DFT results

When Ag2RhTi (I4/mmm) is calculated with GGA-PBEsol (remark: without LO-TO splitting), the top optical phonon is 232 cm⁻¹.
We ran r²SCAN+D3(BJ) on Nb4Se3S5 (Cm) and found that its energy of formation is -1.14 eV per atom.
As measured, NiB (Cmcm) has a volume of 8.02 Å³/atom (diffraction). We ran PET-OMat-S (machine-learned potential) on nickel monoboride (P2_1/m) and found that its volume is 8.0 Å³ per atom.
We ran r²SCAN+SOC on MgInAl (Imma) (remark: doubtful) and found that its density of states within about 0.2 eV of the Fermi level is 0.374 states/eV per atom.
When ditantalum silicide (P-3m1) (-2% biaxial strain in the (10-10) plane) is calculated with MACE-MPA-0 (machine-learned potential), the lowest optical phonon at the zone centre (negative if imaginary) is 97.06 cm⁻¹.
We ran optB88-vdW on Pb3SnMg2As4 (Pm) (remark: doubtful: it includes the strain energy of another functional's geometry) and found that its energy of formation is -0.22 eV per atom.
When GaRhLa (C2/m) is calculated with r²SCAN+rVV10, the density of states within about 0.2 eV of the Fermi level is 0.579 states/eV per atom.
We ran TM on InAl2Y3N6 (C2/m) and found that its energy of formation is -1.09 eV per atom.
We ran AM05+SOC on AuZrMgLi (F-43m) (remark: doubtful: the gap is so narrow that the bands may be inverted) and found that its mean electron mass is 0.49 electron masses.
We ran GGA-PBEsol on ZrSiC2 (P3m1) and found that its energy of formation is -0.01 eV per atom.
When Cd2ZnS2Te (I-4m2) is calculated with r²SCAN+rVV10, the energy of formation is -0.72 eV per atom.
We ran GGA-PBEsol on Sr4SbBr5 (C2/m) and found that its elastic Debye temperature is 147.6 K.